Computed values

At the PBE+D3(BJ) level, an isolated sheet of TiSSe (P6_3mc) (N = 5 layers) (remark: doubtful) shows a work function of 5.38 eV.
According to DFT (LDA), an isolated sheet of HfGe3Se6S2 has a work function of 6.10 eV.
At the DFT-PBE level, a film with its surfaces parallel to the (100) planes of HfSi (hafnium monosilicide) (ca. 10 Å thick) shows a work function of 2.78 eV.
According to DFT (r2SCAN), a film with its surfaces parallel to the (110) planes of MnCo2Si (ca. 8 Å thick, outermost cobalt exchanged for iron) (remark: doubtful) has a work function of 4.53 eV.
At the DFT (LDA) level, L10 NiCu (110) (film thickness 10.5 Å) shows a work function of 5.25 eV.
At the revPBE level, WMoGe2Si2 (010) (Amm2) (film thickness 9.3 Å) shows a work function of 4.20 eV.
According to DFT-PBEsol, ordered Hf0.5Zr0.5C (11-20) (R-3m) (film thickness 8.2 Å) has a work function of 3.69 eV.
According to RPBE, SrAl4 (100) (I4/mmm) (film thickness 6.7 Å) has a work function of 3.80 eV. Experiment gives SrAl4 (body-centred tetragonal, I4/mmm) a work function of 3.05 eV (film, (001) face, UPS secondary electron cutoff).
According to DFT (LDA), TaW2Mo2 (100) (C2/m) (film thickness 19.4 Å) has a work function of 4.15 eV.
At the DFT (LDA) level, EuGe2-type calcium disilicide (11-20) (film thickness 11.6 Å) shows a work function of 4.16 eV.
At the PBE+D3(BJ) level, an isolated sheet of VMn3O8 (R-3m) (N = 2 layers) shows a work function of 6.61 eV.
At the DFT-PBEsol level, TiMoN (110) (I4_1md) (film thickness 7.4 Å) shows a work function of 3.55 eV.
At the PBE+D3(BJ) level, an isolated sheet of NbSe2 (niobium diselenide) (P6_3/mmc) (1 monolayer) shows a work function of 5.50 eV. As measured, NbSe2 (P63/mmc) has a work function of 5.9 eV.
At the optB88-vdW level, a film with its surfaces parallel to the (110) planes of Hf2Au (ca. 9 Å thick, outermost gold exchanged for zinc) shows a work function of 3.55 eV.
At the DFT (LDA) level, B20 nickel monosilicide (110) (film thickness 9.5 Å) shows a work function of 4.92 eV. Experimentally, NiSi (Pnma) has a work function of 4.82 eV.
At the DFT-PBEsol level, the (110) face of tetrataenite (NiFe) (film thickness 7.0 Å) shows a work function of 4.71 eV.